DFT results

* Pt3CuSn6 [R-3m]: SCAN+rVV10 (remark: doubtful: it includes the strain energy of another functional's geometry) formation energy -0.5 eV per atom
* Fr2KAlCl6 [Fm-3m]: DFT-PBEsol mean electron effective mass 0.38 electron masses
* MgGeTeO₆ [#149]: DFT-HSE06 formation energy -1.7 eV per atom
* SrNi₃O₄ [#223]: rigid-ion Morse (force field) volume 12 Å³ per atom
* ScTi₂CrO₆ [#146]: DFT-HSE06 (remark: doubtful) net magnetic moment 0.1 μB per atom
* Sc3P2Bi [P63/mmc], -4.5% uniaxial strain along [0001]: optB88-vdW (remark: doubtful: the average over energy may be far from the value at the Fermi level itself, and can even change the other way) density of states within about 0.4 eV of the Fermi level 0.376 states/eV per atom
* Cr₂OSBr₂ [#59], at 0.5 GPa: r2SCAN+rVV10 longest distance from Cr to its first shell of neighbours 2.495 Å, change in volume -1.761 %
* ReTe₂ [#187]: rev-vdW-DF2 (remark: without LO-TO splitting) highest zone-center phonon frequency 218 cm⁻¹
* Mg2PN3 [Cmc21], +1.2% biaxial strain in the (100) plane: DFT-HSE06 volume 11 Å³ per atom [expt.: unstrained Mg2PN3 (Cmc21): volume 10.87 Å³/atom (diffraction)]
* PbC2O4 [C2/c]: B1WC calculated band gap 4.2 eV
* CrPt₆Mn [#123]: HLE17 density of states within about 0.2 eV of the Fermi level 1.096 states/eV per atom, spin polarisation near the Fermi level 14.75 %, largest spin moment on one atom 4.322 μB
* YHf₄Co₅ [#123]: DFT-PBEsol (remark: doubtful: two programs disagree under PBEsol) refractive index at 589 nm 3.218, extinction coefficient at 589 nm 2.938, refractive index at 193 nm 1.419, extinction coefficient at 193 nm 2.802
* ScIr2Cd [Fm-3m]: DFT-PBEsol volume 16 Å³ per atom
* Mn₃HgS₄ [#25], on the lattice of Cd3HgS4: PBEsol+DMFT largest lasting moment of a d shell in the paramagnet 4.829 μB, largest instantaneous moment of a d shell 4.847 μB
* YRhZn₄ [#216]: DFT-PBEsol calculated band gap 0.4 eV
* Mn3Pd2Ni [Imma]: DFT-PBEsol net magnetic moment 2.2 μB per atom
* Ni₂PdIn₄ [#166]: DFT-HSE06 formation energy -0.2 eV per atom
* NiPt [#38], -0.5% uniaxial strain along [001]: DFT-PBEsol volume 13 Å³ per atom
* Sr₂Ca₂AsBiO [#107]: DD-r2SCANH calculated smallest direct gap 1.793 eV
* Cr2Ir3Zn [P4/mmm]: DFT-PBEsol density of states within about 0.2 eV of the Fermi level 0.783 states/eV per atom
* C₄H₁₂CuN₂O₄ [#14], at 0.5 GPa: PBEsol+DMFT largest lasting moment of a d shell in the paramagnet 0.804 μB, largest instantaneous moment of a d shell 0.910 μB
* XeF2 [Fm-3m]: r2SCAN+D4 (remark: doubtful: a missing or small moment may come from starting with too little spin, or none) formation energy 0.3 eV per atom [expt.: XeF2 (solid, I4/mmm): formation enthalpy -39.2 kcal/mol (298 K)]
* Ca₂HfS₂Se₂ [#139]: DFT-PBEsol formation energy -1.7 eV per atom
* SnPtS₄ [#10]: rVV10 mean electron effective mass 0.48 electron masses